DFT results

Calculations on Ti6TeS in Amm2 (1 + 1 superlattice) with DFT (PBEsol) yield a mean atomic volume of 16.3 A^3/atom.
With PET-MAD-S 1.6 (machine-learned potential), we obtain for BaPbZn2Sb2F2 in P21/m (2 + 2 superlattice) a mean atomic volume of 23.4 A^3/atom.
Calculations on CuCNSe in P6₃mc with MACE-MPA-0 (machine-learned potential) yield a mean atomic volume of 19.8 A^3/atom.
Calculations on HfTiWAl₂Ga in P2/m (2/2 SL) with rMS-RPBEl yield a mean atomic volume of 16.7 A^3/atom.
With DFT (PBEsol), we obtain for Th₂CuAgAs₂O₂ in P4̄m2 a mean atomic volume of 16.9 A^3/atom.
Calculations on MoWPt₄Co₂ in C2/m (2/2 SL) with EAM (force field) yield a mean atomic volume of 14.5 A^3/atom.
Calculations on Nb₂NiPtGe₂ in P2₁/c (2/2 SL) with r2SCAN meta-GGA yield a mean atomic volume of 15.1 A^3/atom.
With DFT (PBEsol), we obtain for BaZnBiH in P3m1 a mean atomic volume of 23.6 A^3/atom.
Calculations on ScTiGa in P4/nmm with DFT (PBEsol) yield a mean atomic volume of 18.5 A^3/atom.
With r2SCAN meta-GGA, we obtain for LaScAg₂Cd₂P₄ in P3m1 (2/2 SL) a mean atomic volume of 20.9 A^3/atom.
With SOGGA, we obtain for Al2Te3 in I41md a mean atomic volume of 33.9 A^3/atom.
Calculations on Ac₂H₂ClFI₂ in R3m (1/1 SL) with PET-MAD-S 1.6+D3(BJ) (machine-learned potential) yield a mean atomic volume of 24.8 A^3/atom.
With PET-OMAD-S (machine-learned potential), we obtain for Sr₂Ag₂Pd₂ZnGe₃ in P2 (2/2 SL) a mean atomic volume of 20.1 A^3/atom.
Calculations on Ta₄WRu in P4/mmm with r2SCAN meta-GGA yield a mean atomic volume of 16.9 A^3/atom.
Calculations on Au₂InSn in P3̄m1 (2/2 SL) with HSE06 hybrid DFT yield a mean atomic volume of 22.5 A^3/atom.
Calculations on InGaP₂ in P4̄2₁m (2/2 SL) with DFT (PBEsol) yield a mean atomic volume of 23.8 A^3/atom.
Calculations on Sc₆In₂CN in P4/mmm (2/2 SL) with DFT (PBEsol) yield a mean atomic volume of 17.8 A^3/atom.
Calculations on Ba₂CaMgPb₂ in P2₁/c (2/2 SL) with DFT (PBEsol) yield a mean atomic volume of 34.9 A^3/atom.
Calculations on NiAs-type AlAs in P63/mmc with DFT-LDA yield a mean atomic volume of 17.7 A^3/atom. Measurements on AlAs (F-43m) find a volume of 22.67 Å³/atom (diffraction).
With r2SCAN meta-GGA, we obtain for SrCaGe2O6 in P4/mmm (1 + 1 superlattice) a mean atomic volume of 10.7 A^3/atom.
With SevenNet-0 (machine-learned potential), we obtain for Ni₂B (dinickel boride) in P6₃/mmc a mean atomic volume of 9.4 A^3/atom. Experimentally, Ni2B (I4/mcm) has a volume of 8.82 Å³/atom (diffraction).
Calculations on Ba₂Cu₂BiAs in P6̄m2 (1/1 SL) with PET-MAD-S 1.6 (machine-learned potential) yield a mean atomic volume of 28.0 A^3/atom.
With HSE06 hybrid DFT, we obtain for ZrTiNb₄Cd₂ in P4̄m2 (1/1 SL) a mean atomic volume of 18.7 A^3/atom.
With HSE06 hybrid DFT, we obtain for IrSnS in P2₁/c a mean atomic volume of 18.6 A^3/atom.